Simulation summary

| crystal | space group | case | method | result | measured |
|---|---|---|---|---|---|
| Σ5(210) grain boundary of gold doped with two calcium atoms | - | - | Our DFT code (PBE) | work of separation 1.75 J/m^2; mean solute segregation energy -0.740 eV per solute; GB excess volume 1.74 angstrom | - |
| Pd(100)\|MgO\|NiO\|MgO | - | - | VASP (PBE+U) | work function (WF) 3.39 eV; E<sub>order</sub> 77.9 meV; stress in the film -19.2 N/m; work of separation 0.684 J/m^2 | - |
| Cd<sub>2</sub>SF<sub>2</sub> | P-3m1 | (0001) surface | r²SCAN+rVV10 | γ<sub>surf</sub> 0.7 J/m^2 | - |
| Mg<sub>3</sub>Co<sub>2</sub>O<sub>6</sub> | C2/m | - | r2SCAN meta-GGA | bulk modulus K 176 GPa | - |
| Ba<sub>5</sub>Ge<sub>3</sub>H | I4/mcm | - | r²SCAN+rVV10 | heat of formation -0.7 eV per atom | - |
| MgSiI<sub>4</sub> | P2/c | (100) surface | r²SCAN+rVV10 | ionization potential (semilocal DFT) 5.51 eV; EA (semi-local DFT) 3.12 eV | - |
| LiCu<sub>3</sub>Ge<sub>2</sub>O<sub>6</sub> | C2/m | - | r2SCAN meta-GGA | ρ 5.86 g/cc; atomization energy per atom 4.61 eV per atom | - |
| Ir<sub>2</sub>GeTe | P3m1 | - | r2SCAN meta-GGA | heat of formation 0.2 eV per atom | - |
| Sm<sub>2</sub>O<sub>2</sub>Te | I4/mmm | - | r2SCAN meta-GGA | average volume per atom 20 Å3/atom | volume 20.23 Å³/atom (diffraction) |
| L12 HoAl<sub>3</sub> | - | - | r2SCAN meta-GGA | average volume per atom 19 Å3/atom | HoAl3 (R-3m): volume 18.98 Å³/atom (diffraction) |
| ScPd<sub>2</sub>Hg | Fm-3m | - | r²SCAN+rVV10 | ρ 11.13 g/cc; atomization energy per atom 4.16 eV per atom; total density of states (TDOS) at E<sub>F</sub> 0.571 per eV per atom | - |
| Sr2IrI2 | No. 164 | - | rev-vdW-DF2 | heat of formation -0.7 eV per atom | - |
| MgRhIn2 | Fm-3m | - | BEEF-vdW | average volume per atom 19 Å3/atom | - |
| ordered Cu<sub>2</sub>Hg<sub>0.5</sub>Cd<sub>0.5</sub>S<sub>2</sub> | C2 | - | r2SCAN meta-GGA | ρ 6.09 g/cc; E<sub>hull</sub> (compound itself excluded from the hull) 47 meV per atom; atomization energy per atom 3.20 eV per atom | - |
| Lu<sub>2</sub>HgS<sub>4</sub> | P2/c | - | r²SCAN+rVV10 | ρ 6.50 g/cc; atomization energy per atom 4.89 eV per atom | - |
| AlN: AlN with 2 B and 1 Si added, and 2 Al removed, in charge state +2, structure 5457f5 | - | - | Our DFT code (PBEsol) | relative energy (starting structure = 0) -0.49 eV | - |
| Cs<sub>2</sub>B<sub>9</sub>C<sub>2</sub>N<sub>7</sub> | Amm2 | - | r2SCAN meta-GGA | weighted surface energy of the Wulff shape 0.59 J/m^2; largest {hkl} Wulff area fraction 74 %; equilibrium crystal shape (ECS) flatness 6.21 | - |
| MgRhZn<sub>2</sub> | I4/mmm | - | r2SCAN meta-GGA | ρ 7.51 g/cc; E<sub>hull</sub> (compound itself excluded from the hull) 18 meV per atom; atomization energy per atom 2.93 eV per atom; total density of states (TDOS) at E<sub>F</sub> 0.35 per eV per atom | - |
| Y<sub>2</sub>BiO<sub>2</sub> | I4/mmm | (103) surface | r²SCAN+rVV10 | γ<sub>surf</sub> 1.0 J/m^2 | - |
| KTa<sub>3</sub>N<sub>5</sub> | Cmcm | - | DFT (PBE) | heat of formation -0.8 eV per atom | - |
| rock-salt caesium hydride | Fm-3m | - | r²SCAN+rVV10 | net magnetization 0.0 Bohr magnetons per atom | - |
| NaLaVO<sub>4</sub> | P4/nmm | - | r2SCAN meta-GGA | ρ 5.14 g/cc; E<sub>hull</sub> (compound itself excluded from the hull) 36 meV per atom; atomization energy per atom 5.96 eV per atom | - |
| Ba<sub>2</sub>Ir<sub>3</sub>PtSn<sub>4</sub> | P4mm | - | DFT (PBE) | net magnetization 0.0 Bohr magnetons per atom | - |
| Rb<sub>3</sub>GaAs<sub>2</sub> | Ibam | - | HSE06 hybrid DFT | calculated band-gap energy 0.9 eV | - |
| calcium thioaluminate (CaAl<sub>2</sub>S<sub>4</sub>) | Fd-3m | - | r²SCAN+rVV10 | average volume per atom 21 Å3/atom | - |
| NaMn<sub>2</sub>O<sub>4</sub> | P2/m | - | r²SCAN+U | heat of formation -2.0 eV per atom | - |
| BaRhGe<sub>3</sub> | I4mm | (100) surface | r2SCAN meta-GGA | γ<sub>surf</sub> 0.8 J/m^2 | - |
| LiLuS<sub>2</sub> | R-3m | - | HSE06 hybrid DFT | calculated band-gap energy 3.0 eV | - |
| Sr<sub>2</sub>(O<sub>2</sub>)Cl<sub>2</sub> | C2/m | - | r²SCAN+rVV10 | heat of formation -2.4 eV per atom | - |
| BaRh | P63/mmc | (10-10) surface | r2SCAN meta-GGA | vacuum work function 1.9 eV | - |
| BaIr<sub>2</sub>Ge<sub>2</sub> | I4/mmm | (001) surface, alternate slab termination | DFT (PBE) | γ<sub>surf</sub> 0.8 J/m^2 | - |
| calcium magnesium disilicate (CaMgSi<sub>2</sub>O<sub>6</sub>) | P1 | - | r2SCAN meta-GGA | average volume per atom 12 Å3/atom | CaMgSi2O6 (C2/c): volume 10.98 Å³/atom (diffraction) |